Simulation summary

According to r2SCAN, the Cu₄Hf₃Sn₄(110) surface (space group P4̄3m, #215) has an E_surf of 1.57 J/m².

Experiment gives RbS2Y (R-3m) a band gap of 4.04 eV (doped, band edge in photoluminescence excitation). According to GW (G₀W₀@r2SCAN), RbS₂Y (space group R3̄m, #166) (start: r²SCAN) has a theoretical E_g of 4.11 eV.

At the r2SCAN level, STaTi (space group Pmm2, #25) shows a formation energy of -1.06 eV per atom.

According to r2SCAN, CoSbSc (space group F4̄3m, #216) has a maximum on-site magnetic moment of 0.92 Bohr magnetons, a magnetization of 0.00 T, a magnitude of the spin polarization at the Fermi level of 0.00 % and an E(lowest non-FM order) − E(FM) of -9 meV per magnetic atom.

At the r2SCAN level, the (131) surface of YNiSi3 (space group Cmmm) (remark: on (131), with the saddle 0.29 eV below the gas) shows a dissociative adsorption barrier of gas-phase H₂ (r2SCAN) of 0 eV.

At the r2SCAN level, cobalt mononitride (space group P4₂/mmc, #131) shows a cell volume per atom of 9.7 Å³/atom.

At the HSE06 level, Al₄C₆Zr₃ (space group R3̄m, #166) shows a theoretical E_g of 0.00 eV.

According to r2SCAN+U ΔSCF, scaled to measurement, CaLa₅N₂₁OSi₁₂ (space group P1, #1) has a predicted lowest Ce³⁺ 4f → 5d excitation energy of 2.72 eV.

According to r2SCAN, N₂SnTa (space group P6₃/mmc, #194) has a formation energy of -0.52 eV per atom.

At the r2SCAN level, Al₃CuLu₂ (space group R3̄m, #166) shows a formation energy of -0.50 eV per atom.

According to r2SCAN, C₇Nb₁₀ (space group C2/m, #12) has a net magnetization of 0.00 μB per atom.

According to r2SCAN+rVV10, Mg5Al2Te8 (space group I-4m2) has a crystal density of 4.04 g/cm³, an energy above the lowest-energy combination of other phases of 30 meV/atom and an E_coh of 3.28 eV per atom.